DFT results

SiSn (space group Fm-3m) by GGA-PBE → density of electronic states g(E) within roughly 0.2 eV on either side of the Fermi level 0.526 states/eV per atom, average Fermi velocity 12.88 10⁵ m/s
ordered Cd₀.₅Zn₀.₅O (space group P3m1) by SCAN → mean atomic volume 13.9 Å³/atom
Sc₂GaAlO₆ (space group R3), biaxial ε_∥ = -1.5%, (0001) plane by GGA-PBEsol → ε_⊥ (normal to the (0001) plane) 1.246 %
HfZr3O8 (space group Amm2) by HSE06@PBE → calculated band-gap energy 6.18 eV
CsPt₂S₃ (space group R3̄m) by HSE06@PBE → calculated band-gap energy 2.20 eV
FeNbS₄ (space group P6̄m2), biaxial ε_∥ = +3%, (0001) plane by rev-vdW-DF2 → density of electronic states g(E) within roughly 0.2 eV on either side of the Fermi level 0.751 states/eV per atom, electron spin polarization in an energy window around E_F -20.68 %, highest spin magnetic moment among all atomic sites 1.639 μ_B, strain energy E_s 17.59 meV atom⁻¹, mean in-plane stress (negative in compression) 5.192 GPa
AlSi₂S₆ (space group C222) by GGA-PBEsol → theoretical density 1.861 g/cm^3, average nearest-neighbor distance 2.134 angstrom, cell parameter a 6.337 angstrom, lattice parameter b 10.64 angstrom, c-axis lattice parameter 7.291 angstrom, ⟨d⟩ from the S site to its 2 NNs 2.170 angstrom
CuAlSn₂O₆ (space group R3) by DFT-LDA (remark: doubtful) → density of electronic states g(E) within roughly 0.2 eV on either side of the Fermi level 0.153 states/eV per atom
WMoSSe3 (space group P3m1) by r²SCAN (remark: doubtful: it includes the strain energy of another functional's geometry) → formation energy -0.73 eV per atom
InS (space group P63/mmc), started as wurtzite by rev-vdW-DF2 → DOS(E_F) 0.549 states/eV per atom, average Fermi velocity 5.391 10⁵ m/s
W4S7Se (space group Pm), +1% uniaxial strain along [010] by PBE+D3(BJ) → calculated band-gap energy 0.84 eV
CoPt2Cu (space group Pmmm) by EAM (force field) → incompressibility 215 GPa
open-framework Si (Si24), biaxial ε_∥ = -1.5%, (100) plane by GGA-PBEsol → conduction-band effective mass 0.28 m_e; vs measured: unstrained Si (phase not stated): electron mass 0.19 m_e (smallest effective mass)
CdPSe₃ (space group R3̄), biaxial ε_∥ = -1%, (0001) plane by r²SCAN+D3(BJ) → strain energy E_s 1.936 meV atom⁻¹, mean in-plane stress (negative in compression) -1.162 GPa
ordered In₀.₅Al₀.₅N (space group P3m1) by DFT-LDA → formation energy -0.88 eV per atom
antiperovskite Ca₃PbO (space group Pm3̄m), at 1 GPa by GGA-PBE → frequency of the lowest Γ-point optical mode (negative values denote imaginary frequencies) 93.15 1/cm
hexagonal perovskite CsMgCl₃, +0.75% strain applied along the [0001] axis by GGA-PBE → conduction-band effective mass 0.38 m_e
rhombohedral Sb (space group R3̄m), biaxial ε_∥ = +0.75%, (112̄0) plane by PET-MAD-S 1.6 (machine-learned potential) → strain energy E_s 0.615 meV atom⁻¹, mean in-plane stress (negative in compression) 0.448 GPa
NaCaVO₄ (space group Cmcm) by PBE+U → cell parameter a 5.973 angstrom, lattice parameter b 9.414 angstrom, c-axis lattice parameter 7.195 angstrom; vs measured: a = 5.86, b = 9.255, c = 7.124 Å (diffraction, on the paper's own axes)
TiGeO₄ (space group Pmmm) by GGA-PBE → directionally averaged hole effective mass (harmonic mean) 1.795 m_e
In₃GaSe₃S (space group P3m1) by DFT-LDA (remark: doubtful: the gap is so narrow that the bands may be inverted) → directionally averaged hole effective mass (harmonic mean) 0.090 m_e
AuSn₈Sb (space group C222), ε_biax = +1.5% in the (001) plane, all other strains zero by PET-OMAD-S (machine-learned potential) → strain energy E_s 4.144 meV atom⁻¹, mean in-plane stress (negative in compression) 1.617 GPa
LaIn₃ (space group Pm3̄m), at the lattice parameters of LuIn₃ by GGA-PBEsol (remark: doubtful) → density of electronic states g(E) within roughly 0.2 eV on either side of the Fermi level 0.511 states/eV per atom, average Fermi velocity 5.863 10⁵ m/s
Heusler AuCuZn₂ (space group Fm3̄m) by PET-MAD-S 1.6 (machine-learned potential) → frequency of the lowest Γ-point optical mode (negative values denote imaginary frequencies) 99.41 1/cm